Br1 Cl7 Hf1 Ti1 [#1]
functional: HSE06
remark: doubtful: it includes the strain energy of another functional's geometry
energy of mixing ΔE_mix (reference states: HfTiCl8 and HfTiBr8, both in space group P2): 2.963 meV/atom

Nb1 P2 Ta1 [#25], Hf replacing Ta (site 3 of 4), 12.5% Hf substitution
functional: PBE
N(E) within ~0.4 eV of EF: 0.267 states/eV per atom

Mg1 O4 Zn3 [#38], neutral Zn vacancy defect (site 1 of 2), 32-atom simulation cell, with respect to the elemental phases
functional: SevenNet-l3i5 (machine-learned potential)
defect formation energy: 5.37 eV

C1 N2 Ta3 [#155]
functional: PBEsol
heat of formation: -1.02 eV atom⁻¹

tetrataenite (NiFe), (110) slab, t_film = 8.7 Å
functional: PBE
total magnetic moment per atom: 1.72 μB/atom

Al3 Pb1 [#221]
functional: LAK
K0: 54 GPa

ε-triiron nitride
functional: TPSS
N(E) within ~0.4 eV of EF: 0.794 states/eV per atom
spin polarization P close to the Fermi level: -46.39 %
max. atomic spin moment ms: 2.123 μ_B
measured: ordered moment = 2.2 μB (powder, for Fe, 4.2 K, time-of-flight neutron diffraction)

(010) Ge1 Si1 Zr2 surface [#11], t_film = 7.7 Å
functional: r²SCAN
E_vac − EF: 3.52 eV

MgSiN2, (110) film, about 10 Å thick (on the ordered crystal's own axes), with Hg for the outermost Mg
functional: PBE
CBM depth below vacuum: 3.41 eV

Ti2TaW3 [P3m1]
functional: r²SCAN
N(E) within ~0.2 eV of EF: 0.962 states/eV per atom

Cu2GaBSe4 [I-4]
functional: LDA
heat of formation: -0.29 eV atom⁻¹

3R-copper indium oxide
functional: PBE
volume: 14.2 Å³ per atom
measured: volume = 13.60 Å³/atom (diffraction)

MgCdZn2Se2S2 [Cm]
functional: PBEsol
hole effective mass mh* harmonically averaged over directions: 0.353 m0
energy of mixing ΔE_mix (reference states: MgCdZn2Se4 and MgCdZn2S4, both in space group Cm): -0.011 meV/atom

TiPtS4 [P-3m1], neutral Pt-on-Ti antisite, 24-atom cell
functional: PBE+D3(BJ)
average displacement of first-nearest-neighbor atoms away from the defect site: -0.008 Å
maximum host-atom displacement: 0.206 Å

(100) As1 Nb1 Si1 surface [#129], t_film = 6.9 Å
functional: r²SCAN+D3(BJ)-ATM
calculated E_gap: 0.00 eV
measured: bulk As1 Nb1 Si1 (P4/nmm): band gap = 0 eV (a metal, no gap)

Co1 Ni1 Si4 [#12]
functional: LDA
volume: 12.4 Å³ per atom

(010) In1 N3 Sc1 Y1 surface [#44], t_film = 4.7 Å
functional: PET-MAD-S 1.6 (machine-learned potential)
specific surface energy: 1.05 J/m²

La1 Lu1 Te6 [#38]
functional: vdW-DF-C09
N(E) within ~0.2 eV of EF: 0.252 states/eV per atom

Pd1 Se6 Ta2 [#12]
functional: LDA
N(E) within ~0.2 eV of EF: 0.149 states/eV per atom

Mo1 Nb2 S8 W1 [#25], Se replacing S (next to 1 Nb and 2 W), sublattice concentration 1/16
functional: r²SCAN
N(E) within ~0.4 eV of EF: 0.397 states/eV per atom

(0001) Mn3 Sn1 surface [#194], t_film = 8.5 Å
functional: PBEsol
total magnetic moment per atom: 1.62 μB/atom

(001) As2 Ni4 Zr1 surface [#136], t_film = 3.7 Å
functional: PBEsol
average nearest-neighbour interatomic distance: 2.374 Å
slab thickness between the outermost nuclei: 2.539 Å
shortest interatomic distance: 2.333 Å

Al2 Hf1 Ni1 Ti3 Zr2 [#38]
functional: LDA
calculated E_gap: 0.00 eV

C1 Si7 Ta8 [#225]
functional: PBE
volume: 16.5 Å³ per atom

(110) Ge2 Si2 Ti1 Zr1 surface [#22], t_film = 4.3 Å
functional: PBEsol
specific surface energy: 1.43 J/m²

Hf2 S3 Se3 Ti1 [#156]
functional: r²SCAN
remark: doubtful: it includes the strain energy of another functional's geometry
heat of formation: -1.57 eV atom⁻¹

Mg1 O6 Si2 Zn1 [#23]
functional: PBEsol
mean separation ⟨d⟩ between magnesium and its 4 closest neighbors: 1.933 Å

L12 Pd3Fe [Pm-3m], (111) surface, 6.6 Å film
functional: LDA (VWN)
total magnetic moment per atom: 1.03 μB/atom

(010) β-tungsten diphosphide surface, t_film = 22.3 Å
functional: BLYP
N(E) within ~0.2 eV of EF: 0.289 states/eV per atom

TiTa2NbC4 [R3m], (11-20) surface, 6.3 Å film
functional: PBE
calculated E_gap: 0.00 eV

rhombohedral Bi [R-3m], (11-20) surface, 11.3 Å film
functional: PBEsol
average nearest-neighbour interatomic distance: 2.980 Å
slab thickness between the outermost nuclei: 8.732 Å
shortest interatomic distance: 2.916 Å

Ge1 Hf2 O8 Si1 [#82]
functional: PBEsol
single-crystal elastic constant C44: 81.25 GPa
maximum zone-centre phonon frequency ω_max of the modelled cell: 842.8 1/cm
ν_VRH: 0.316
aggregate compressional wave velocity VP: 6.796 km s⁻¹
aggregate shear-wave velocity VS: 3.522 km s⁻¹
elastic Debye temperature θD: 545.0 K